Calculated properties

ordered Mo0.5W0.5S3 (space group P4mm, #99) was studied in PET-OMAD-S (machine-learned potential) (remark: doubtful: it relaxed to a cell whose proportions differ from the given one's by over 8%), where its volume equals 28.4 A^3/atom. As measured, SnO2 (P42/mnm) has a volume of 11.92 Å³/atom (diffraction). Within rigid-ion Morse (force field), rutile SnO2 (space group P42/mnm, #136) is found to have a volume of 12.0 A^3/atom. Cd4SSeTe2 (space group P3m1) (+1% uniaxial strain along [0001]) was studied in Stillinger-Weber (force field), where its volume equals 30.1 A^3/atom. Sc5N4P (space group C2/m, #12) was studied in DFT (PBE), where its volume equals 13.0 A^3/atom. As measured, unstrained WO3 (P21/c) has a volume of 13.24 Å³/atom (diffraction). Within PET-OMat-S (machine-learned potential), WO3 (space group Pbca, #61) (+2% uniaxial strain along [001]) (remark: doubtful) is found to have a volume of 14.5 A^3/atom. Experimentally, Cs3CoBr5 (I4/mcm) has a volume of 37.39 Å³/atom (diffraction). Within SevenNet-0 (machine-learned potential), Cs3CoBr5 (space group I4/mcm, #140) is found to have a volume of 41.5 A^3/atom. ordered Al0.25In0.5Ga0.25As (space group P-42m, #111) (+1.6% uniaxial strain along [001]) was studied in DFT (PBEsol), where its volume equals 25.5 A^3/atom. Within MACE-MPA-0 (machine-learned potential), PbCaZrTiO6 (space group F-43m, #216) is found to have a volume of 13.4 A^3/atom. Within PBE+D3(BJ), ordered Ge0.5Si0.5C (space group R3m, #160) (at 1 GPa) is found to have a volume of 14.5 A^3/atom. MoAg (space group Cmmm, #65) (-0.8% biaxial strain in the (001) plane) was studied in DFT (PBEsol), where its volume equals 15.6 A^3/atom. Within PET-OMAD-S (machine-learned potential), NaLiSiH6 (space group F-43m) is found to have a volume of 9.6 A^3/atom. In the lab, Mn (I-43m) at ambient pressure shows a volume of 12.20 Å³/atom (diffraction). Mn (space group Fmmm, #69) (at 5 GPa) was studied in DFT (PBE), where its volume equals 11.0 A^3/atom.